Computed values

* KRhSe₂ in R3̄m: DD-r²SCANH theoretical band gap 1.57 eV
* alpha-cristobalite SiO2 in P41212, +2% uniaxial strain along [001]: non-SCC DFTB (tight binding) cell volume per atom 13.9 Å³ per atom [measured: unstrained SiO2 (P41212): volume 14.36 Å³/atom (301 K, diffraction)]
* TiSnPtSe₆ in P312: SCAN+rVV10 theoretical direct band gap 0.484 eV
* Ba2TiSnO6 in Fm-3m: QSGW theoretical band gap 5.83 eV
* Mg₃CuS₃Se in Cm: r2SCAN E_form -1.19 eV atom⁻¹
* SrMgZn₂F₈ in Cmmm: PET-MAD-S 1.6 (machine-learned potential) (remark: without LO-TO splitting) highest Γ-point phonon frequency 511 1/cm
* InAl2P2Sb in I-4m2: HSE06 theoretical direct band gap 1.639 eV
* BeCdGeTe4 in I-4: PET-MAD-S 1.6 (machine-learned potential) Hill shear modulus 19.02 GPa, isotropic Young's modulus in the Voigt–Reuss–Hill (VRH) scheme 47.99 GPa, second-order elastic constant C11 48.12 GPa, second-order elastic constant C12 22.12 GPa, second-order elastic constant C13 27.79 GPa, second-order elastic constant C33 51.38 GPa
* HfZrSi in P4/nmm: PET-OMat-S (machine-learned potential) cell volume per atom 19.3 Å³ per atom
* Zr₃S₂Se₄ in P3̄m1: r²SCAN+rVV10 ρ 4.889 g/cc, mean nearest-neighbor separation 2.650 Å, lattice constant a 3.750 Å, cell length c 18.23 Å, mean bond length between the Zr site and its 6 nearest neighbours 2.650 Å
* Ni₂AuZn₃ in P4/mmm: PBEsol cell volume per atom 12.8 Å³ per atom
* Mg₆Pd₂Cu in P3̄m1: PBEsol theoretical band gap 0.00 eV
* PdSi₂ in I4/mcm: HSEsol electronic DOS in a window of about ±0.2 eV centered on the Fermi energy 0.286 states/eV per atom
* Ba₂SrGa₃ in P1̄: r2SCAN highest Γ-point phonon frequency of the simulation cell 212.9 1/cm, mixing enthalpy with respect to R3̄m BaGa and R3̄m SrGa 1.987 meV atom⁻¹
* PdCu₅ in P6̄2m: PBEsol cell volume per atom 11.9 Å³ per atom
* SrNiSeO₆ in P312, at the lattice parameters of SrNiTeO₆: HSE06 theoretical direct band gap 2.956 eV